Computed values

1. α-beryllium oxide: r²SCAN calculated band gap E_g 8.52 eV; vs experiment: band gap 10.6 eV (wurtzite)
2. Cs3P2Br7Cl2 (Cm, no. 8): rSCAN calculated band gap E_g 1.98 eV